First-principles data

Compound & Symmetry & System & lab value & Theory & Remark & Highest Γ-point phonon frequency [cm^-1] \\
\hline
strontium hafnium oxide & Cmcm, orthorhombic & +1.5% biaxial strain in the (010) plane & - & r²SCAN & without LO-TO splitting & 810 \\
PtSnS$_2$Te$_2$ & P3m1, trigonal & - & - & rVV10 & doubtful: it relaxed to a cell whose proportions differ from the given one's by over 8%; without LO-TO splitting & 257 \\
MnGaSi & I4/mmm, tetragonal & -2% biaxial strain in the (001) plane & - & r²SCAN & without LO-TO splitting & 489 \\
MnAg$_2$AuS$_4$ & I$\bar{4}$2m, tetragonal & +0.5% biaxial strain in the (001) plane & - & HSE & without LO-TO splitting & 328 \\
indium(II) telluride-II & - & -2% uniaxial strain along [111] & - & GGA-PBEsol & without LO-TO splitting & 92 \\
Si$_2$CGe & Fmm2, orthorhombic & - & - & MACE-MPA-0 (machine-learned potential) & without LO-TO splitting & 481 \\
TaNb$_3$SbN$_3$ & Cm, monoclinic & - & - & r²SCAN & without LO-TO splitting & 595 \\
zinc-blende gallium mononitride & F$\bar{4}$3m, cubic & -1.2% biaxial strain in the (110) plane & unstrained GaN (F-43m): highest zone-centre phonon = 552 cm⁻¹ & PBEsol+D3(BJ) & without LO-TO splitting & 569 \\
Au$_4$Ag$_3$ & I4/mmm, tetragonal & - & - & r²SCAN & without LO-TO splitting & 157 \\
MoPt$_5$ & Cmmm, orthorhombic & - & - & GGA-PBEsol & without LO-TO splitting & 202 \\
B2 NiMn & Pm$\bar{3}$m, cubic & - & - & AM05 & without LO-TO splitting & 260 \\
HfZr$_2$S$_2$Se$_4$ & P3m1, trigonal & - & - & r²SCAN+D3(BJ) & without LO-TO splitting & 323 \\
Sr$_3$SSe$_2$ & P$\bar{3}$m1, trigonal & - & - & PET-MAD-S 1.6 (machine-learned potential) & without LO-TO splitting & 244 \\
TaCu$_2$Al & Fm$\bar{3}$m, cubic & - & - & HSE & without LO-TO splitting & 269 \\
Nb$_2$Ru$_2$CN & Pm, monoclinic & - & - & PET-OMat-S (machine-learned potential) & without LO-TO splitting & 589 \\
RuAlO$_4$ & P2$_1$/c, monoclinic & - & - & CHGNet 0.3.0 (machine-learned potential) & without LO-TO splitting & 644 \\
Cd$_2$Pb$_2$STe$_3$ & P3m1, trigonal & - & - & PET-MAD-S 1.6 (machine-learned potential) & without LO-TO splitting & 239 \\
ZrTiAg & I4mm, tetragonal & +2% uniaxial strain along [100], other dimensions held & - & HSE & without LO-TO splitting & 254 \\
Ba$_2$SnPbO$_6$ & C2/m, monoclinic & -1% uniaxial strain along [100] & - & r²SCAN & without LO-TO splitting & 697 \\
SnSi$_5$C$_6$ & P3m1, trigonal & - & - & r²SCAN & without LO-TO splitting & 943 \\
Al$_2$BPAs$_2$ & P3m1, trigonal & at 3 GPa & - & r²SCAN & without LO-TO splitting & 671 \\
Y$_2$LuAlO & P4/mmm, tetragonal & at 15 GPa & - & HSE & without LO-TO splitting & 538 \\
C$_3$IN & P2$_1$/m, monoclinic & at 1.5 GPa & - & r²SCAN+D3(BJ) & without LO-TO splitting & 2293 \\
NiAg$_2$Cu$_3$ & P2/m, monoclinic & - & - & EAM (force field) & without LO-TO splitting & 235 \\
Ba$_2$HgO$_2$Br$_2$ & C2/m, monoclinic & - & - & SevenNet-l3i5+D3(BJ) (machine-learned potential) & without LO-TO splitting & 609 \\
Co$_2$Al$_2$Ge & P$\bar{3}$m1, trigonal & - & - & HSE12 & without LO-TO splitting & 384 \\
Cs$_2$KZrOH$_5$ & I4mm, tetragonal & -0.5% uniaxial strain along [100] & - & GGA-PBEsol & without LO-TO splitting & 1448 \\
fergusonite yttrium orthotantalate & C2/c, monoclinic & +3% uniaxial strain along [100] & unstrained YTaO4 (C2/c): highest zone-centre phonon = 825 cm⁻¹ (powder, Raman at room temperature) & GGA-PBEsol & without LO-TO splitting & 794 \\
BaCrF$_6$ & R$\bar{3}$m, rhombohedral & -1% biaxial strain in the (0001) plane & - & r²SCAN & without LO-TO splitting & 625 \\
yttrium oxytelluride & P$\bar{3}$m1, trigonal & - & - & GGA-PBEsol & without LO-TO splitting & 446 \\
PdInBi & P6$_3$mc, hexagonal & - & - & GGA-PBEsol & without LO-TO splitting & 156 \\
CsRb$_2$NbSe$_3$Te & Cm, monoclinic & - & - & GGA-PBEsol & without LO-TO splitting & 318 \\